DFT results

Compound, Symmetry, Functional, Result, experimental value
RuCo₄AlSi₄, "Amm2, orthorhombic", PET-OMat-S (machine-learned potential), Voigt–Reuss–Hill shear modulus 61.39 GPa; VRH Young's modulus 167.1 GPa; ω_max(Γ) of the simulation cell 385.8 cm^-1; mixing energy relative to RuCo₄Al₅ and RuCo₄Si₅ in the Cmmm structure -29.43 meV/atom; Poisson's ratio from the Hill-averaged bulk and shear moduli 0.360; longitudinal wave velocity of the polycrystalline aggregate 6.367 km s⁻¹, -
ordered Sr₁.₅Ca₀.₅CuSb, "P4̄m2, tetragonal", SevenNet-l3i5+D3(BJ) (machine-learned potential), Voigt–Reuss–Hill shear modulus 13.18 GPa; VRH Young's modulus 35.82 GPa; ω_max(Γ) of the simulation cell 157.9 cm^-1; mixing energy relative to Sr₂CuSb and Ca₂CuSb in the Fm3̄m structure 10.69 meV/atom; Poisson's ratio from the Hill-averaged bulk and shear moduli 0.359; longitudinal wave velocity of the polycrystalline aggregate 3.458 km s⁻¹, -
Mg₃Rh₂Zn₄, "C2/m, monoclinic", PET-OMat-S (machine-learned potential), Voigt–Reuss–Hill shear modulus 39.43 GPa; VRH Young's modulus 103.2 GPa; Poisson's ratio from the Hill-averaged bulk and shear moduli 0.309; longitudinal wave velocity of the polycrystalline aggregate 4.692 km s⁻¹; polycrystalline transverse sound velocity 2.467 km s⁻¹; Debye temperature (elastic) 330.2 K, -
TiVAl₂, "I4/mmm, tetragonal", PET-OMat-S (machine-learned potential), Voigt–Reuss–Hill shear modulus 68.07 GPa; VRH Young's modulus 176.6 GPa; c11 192.3 GPa; c12 147.5 GPa; c13 113.9 GPa; c33 178.7 GPa, -
Hf3Ti2C2N3, Imm2, PET-OMat-S (machine-learned potential), Voigt–Reuss–Hill shear modulus 162.8 GPa; VRH Young's modulus 399.6 GPa; Poisson's ratio from the Hill-averaged bulk and shear moduli 0.228; longitudinal wave velocity of the polycrystalline aggregate 6.691 km s⁻¹; polycrystalline transverse sound velocity 3.974 km s⁻¹; Debye temperature (elastic) 585.0 K, "Hf3Ti2C2N3 (alloy, Fm-3m): Poisson's ratio = 0.2 (sound velocity)"
Zn₃In₂Se₆, "R3, rhombohedral", DFT-PBEsol, Voigt–Reuss–Hill shear modulus 21.46 GPa; VRH Young's modulus 55.20 GPa; c11 75.60 GPa; c12 32.91 GPa; c13 20.59 GPa; c33 87.89 GPa, -
Zn₃STeSe, "Cc, monoclinic", Stillinger-Weber (force field), Voigt–Reuss–Hill shear modulus 34.16 GPa; VRH Young's modulus 89.79 GPa; ω_max(Γ) of the simulation cell 428.4 cm^-1; mixing energy relative to Zn₃SSe₂ and Zn₃STe₂ in the Cc structure 11.33 meV/atom; Poisson's ratio from the Hill-averaged bulk and shear moduli 0.314; longitudinal wave velocity of the polycrystalline aggregate 4.987 km s⁻¹, -
Sc₃Au₂Al₂Zn₂, "Cm, monoclinic", MACE-MPA-0 (machine-learned potential), Voigt–Reuss–Hill shear modulus 43.77 GPa; VRH Young's modulus 111.7 GPa; ω_max(Γ) of the simulation cell 294.8 cm^-1; Poisson's ratio from the Hill-averaged bulk and shear moduli 0.276; longitudinal wave velocity of the polycrystalline aggregate 4.441 km s⁻¹; polycrystalline transverse sound velocity 2.469 km s⁻¹, -